Zn₂Ge₂AsP₃ (C2, no. 5); DFT (r2SCAN); atomic volume: 20.5 Å³ per atom
Mg₄HfRh₆As₆ (Im3̄m, no. 229); DFT (r2SCAN); atomic volume: 16.3 Å³ per atom
CaSnN₂ (I4̄2d, no. 122); r2SCAN+rVV10; atomic volume: 15.5 Å³ per atom
PbGd₁₅O₂₄ (P1, no. 1); DFT (r2SCAN); atomic volume: 15.8 Å³ per atom
Li₃Ga₂N₃ (R3̄m, no. 166); hybrid DFT (HSE06); atomic volume: 10.6 Å³ per atom
BaIn₂P₂ (P6₃/mmc, no. 194); r2SCAN+rVV10; atomic volume: 27.8 Å³ per atom; vs experiment: BaIn2P2 (P21/m): volume = 26.92 Å³/atom (90 K, diffraction)
(NH₄)₆Tl₃Mg₈RuF₂₇ (P1, no. 1); hybrid DFT (HSE06); atomic volume: 9.0 Å³ per atom
TlSc5O8 (C2/m); DFT (r2SCAN); atomic volume: 13.7 Å³ per atom
Tl8Ge5O14 (R-3c); hybrid DFT (HSE06); atomic volume: 20.4 Å³ per atom
PtAg₂ (Immm, no. 71); r2SCAN+rVV10; atomic volume: 16.2 Å³ per atom
PdSnS (Pca2₁, no. 29); DFT (r2SCAN); atomic volume: 19.6 Å³ per atom
SnSiO3 (P2/c); DFT-PBEsol; atomic volume: 14.7 Å³ per atom
lithium nitride hydride (I4₁/a, no. 88); hybrid DFT (HSE06); atomic volume: 9.5 Å³ per atom; vs experiment: volume = 9.79 Å³/atom (293 K, diffraction)
rock-salt SnTe (Fm-3m); rev-vdW-DF2; atomic volume: 32.3 Å³ per atom; vs experiment: volume = 31.45 Å³/atom (diffraction)
Ti5Ni2Cd2 (I4/mmm); DFT (r2SCAN); atomic volume: 16.2 Å³ per atom
Mg₃Ge₂Se₂ (R3̄m, no. 166); r2SCAN+rVV10; atomic volume: 23.3 Å³ per atom
Cs3Y2I9 (P63/mmc); DFT (r2SCAN); atomic volume: 48.4 Å³ per atom; vs experiment: volume = 46.51 Å³/atom (diffraction)
PbPtI₆ (C2/c, no. 15); r2SCAN+rVV10; atomic volume: 37.6 Å³ per atom
FeCr₃N₂ (P4/nmm, no. 129); DFT (r2SCAN); atomic volume: 10.1 Å³ per atom
Ge₂Si (Pmma, no. 51); DFT (r2SCAN); atomic volume: 21.9 Å³ per atom
Rb2NaCa4CuI12 (C2/m); DFT (r2SCAN); atomic volume: 43.5 Å³ per atom
CsPtGa₂ (R3̄m, no. 166); r2SCAN+rVV10; atomic volume: 27.0 Å³ per atom
Be26GeS27 (F-43m); DFT (r2SCAN); atomic volume: 14.9 Å³ per atom
SnSi₂S₆ (Fdd2, no. 43); r2SCAN+rVV10; atomic volume: 25.1 Å³ per atom